DFT results

| formula | symmetry | case | theory | remark | result | measured |
|---|---|---|---|---|---|---|
| Cu4Zn2Si2Se5S3 | P1 | +2.25% shear strain between [001] and [100] | r2SCAN | - | energy relative to the unstrained cell 0.908 meV/atom; shear stress 0.653 GPa | - |
| Ni2Ga2Sn | P-3m1 | - | HSE06 | - | lowest optical phonon at the zone centre (negative if imaginary) 97.68 cm⁻¹ | - |
| BaZnSbH | P3m1 | - | HSE06 | - | calculated band gap 1.7 eV | - |
| SrSnO3 | Cmcm | uniaxially strained by +1.6% along [100], zero transverse strain | r2SCAN | - | mean distance to the nearest neighbour 2.177 Å; shortest distance from Sr to its first shell of neighbours 2.499 Å; longest distance from Sr to its first shell of neighbours 2.657 Å | - |
| SrCaAu2Ga2 | P-3m1 | - | PBEsol | without LO-TO splitting | highest zone-center phonon 208 cm-1 | - |
| ZrTaSe3Te | P3m1 | under an applied pressure of 4 GPa | rVV10 | - | calculated band gap 0.0 eV | - |
| LaSc2InN | P4/mmm | - | r2SCAN | - | resistivity times mean free path, ρλ (along c) 23.96 10⁻¹⁶ Ω m² | - |
| LaAuZn2Ge | I4mm | - | PBEsol | - | calculated band gap 0.0 eV | - |
| Au2PdCuIn2 | C2 | - | MACE-MPA-0 (machine-learned potential) | without LO-TO splitting | highest zone-center phonon 205 cm-1 | - |
| Ge3Si2C | I-4m2 | (001) in-plane biaxial strain of -1% | PBEsol | - | density of states within about 0.2 eV of the Fermi level 0.058 states/eV per atom; energy relative to the unstrained cell 2.105 meV/atom; mean in-plane stress, positive in tension -1.859 GPa | - |
| CoPd3Si8 | Pm-3m | - | HSE06 | without LO-TO splitting | highest zone-center phonon 403 cm-1 | - |
| CaCoOS | Cmc2_1 | - | HISS | - | magnetic moment 0.0 μB/atom | - |
| SrMgZn2HF7 | Amm2 | - | PET-MAD-S 1.6+D3(BJ) (machine-learned potential) | - | formation energy -2.9 eV/atom | - |
| NaLiTiF6 | P312 | - | HSE06 | doubtful: it includes the strain energy of another functional's geometry | energy of mixing from Li2TiF6 and Na2TiF6 in the P-31m structure 17.09 meV/atom | - |
| B2 RuAl | Pm-3m | shear strain of +3% between the [001] and [110] directions | HSEsol | - | density of states within about 0.2 eV of the Fermi level 0.610 states/eV per atom; mean Fermi velocity 6.884 10⁵ m/s; energy relative to the unstrained cell 5.104 meV/atom; shear stress 4.225 GPa | - |
| Ti2Ru | P4/mmm | - | r2SCAN | - | density 7.123 g/cm³; mean distance to the nearest neighbour 2.674 Å; lattice constant a 3.068 Å; lattice constant c 9.749 Å; mean distance from the Ti site to its 8 nearest neighbours 2.745 Å | - |
| MgLaAu2Zn2 | P-3m1 | - | PBEsol | - | density of states within about 0.2 eV of the Fermi level 0.592 states/eV per atom; shear modulus (Hill average) 17.26 GPa; Young's modulus (Hill average) 48.54 GPa; elastic constant C11 151.8 GPa; elastic constant C12 85.77 GPa; elastic constant C13 57.02 GPa | - |
| POF | P2_1 | - | LDA | - | lowest optical phonon at the zone centre (negative if imaginary) 106.1 cm⁻¹ | - |
| HfW3Se7Te | P3m1 | - | rVV10 | - | elastic constant C33 55.53 GPa; elastic constant C44 11.00 GPa; Poisson's ratio (Hill average) 0.265 | - |
| Be5Pt | F-43m | - | SevenNet-l3i5 (machine-learned potential) | - | volume 9 Å³/atom | - |
| Na | Im-3m | -1.5% biaxial strain in the (111) plane | HISS | doubtful: the k-mesh, or the interpolation on it, may be too coarse | energy relative to the unstrained cell 1.028 meV/atom | - |
| corundum-type Ga2O3 | - | (10-10) in-plane biaxial strain of -3.6% | r2SCAN | - | calculated band gap 3.8 eV | unstrained Ga2O3 (α, corundum, R-3c): band gap = 5.1 eV |
| zinc-blende InP | - | - | MACE-MPA-0 (machine-learned potential) | without LO-TO splitting | highest zone-center phonon 282 cm-1 | highest zone-centre phonon = 304 cm⁻¹ (at room temperature, by Raman scattering, on a single crystal) |
| Si5C2Ge3 | R3m | under an applied pressure of 6 GPa | GFN1-xTB (tight binding) | - | volume 17 Å³/atom | - |